monoclinic Cs4LiAgV2O8 (Cm), +3% uniaxial strain along [100], other dimensions held / DFT (PBEsol) / calculated E_g (direct) 3.068 eV
CrOCl, freestanding sheet, +2.4% biaxial strain in its plane / PET-OMat-S (machine-learned potential) / E_strain 12.25 meV/atom / average in-plane stress (tensile positive) 3.638 N/m
monoclinic ZnAl6SnN8 (Pm) / SevenNet-l3i5 (machine-learned potential) / softest optical mode frequency at q = 0 (negative if unstable) 146.0 1/cm
tetragonal IrNi2Cu (I4/mmm) / MACE-MPA-0 (machine-learned potential) / G_H 93.52 GPa / aggregate Young's modulus Y (VRH) 245.7 GPa / highest Γ-point phonon frequency of the simulation cell 237.5 1/cm / total energy with respect to the Pmmm-ordered phase -18.07 meV/atom / Poisson's ratio (Voigt–Reuss–Hill average) 0.313 / isotropic aggregate V_P 5.201 km/s
α-Bi, +3% uniaxial strain along [1-100], other dimensions held / DFT (PBEsol) / E_strain 6.773 meV/atom / uniaxial stress σ (positive in tension) 2.183 GPa
monoclinic La2LuScO6 (Pm) / HSEsol / calculated E_g 4.85 eV
tetragonal Tl2Te5 (I4/m) / DFT (PBE) / softest optical mode frequency at q = 0 (negative if unstable) 21.80 1/cm
orthorhombic CaMgMnO4 (Fmm2) / mBJ / maximum site-projected spin moment 2.571 μ_B
hexagonal MnTe (P6_3/mmc), at 16 GPa / SevenNet-l3i5 (machine-learned potential) / average volume per atom 16.4 Å³ per atom; vs observed: MnTe (Fm-3m) at ambient pressure: volume = 26.73 Å³/atom (diffraction)
orthorhombic AgCu2Sn (Pmm2) / DFT (LDA) / density of states N(E) averaged over approximately E_F ± 0.2 eV 0.275 states/eV per atom
cubic CuGa5Se8 (F-43m) / SevenNet-l3i5 (machine-learned potential) / softest optical mode frequency at q = 0 (negative if unstable) 24.56 1/cm
wurtzite SiC, started as wurtzite / DFT (PBEsol) (remark: doubtful: it includes the strain energy of another functional's geometry) / energy difference ΔE with respect to the R3m phase 2.97 meV/atom
cubic AgZr2 (Fd-3m) / WC / density of states N(E) averaged over approximately E_F ± 0.4 eV 1.329 states/eV per atom
monoclinic PtPdNi2Ge4 (Pm), +2% biaxial strain in the (001) plane, other dimensions held / DFT (r2SCAN) (remark: doubtful: the average over energy may be far from the value at the Fermi level itself, and can even change the other way) / density of states N(E) averaged over approximately E_F ± 0.2 eV 0.293 states/eV per atom
hexagonal SnSi2 (P6/mmm) / MACE-MPA-0 (machine-learned potential) / average volume per atom 20.7 Å³ per atom
WMoSe4 (P-6m2), -1.2% biaxial strain in the (0001) plane / PBE+D3(BJ) / lattice constant a 3.240 Å / cell parameter along the c axis 12.82 Å / theoretical density 8.486 g/cm^3 / mean distance to the closest neighbouring atom 2.525 Å / min. W–1NN distance 2.529 Å / longest W–neighbour distance in the first coordination sphere 2.529 Å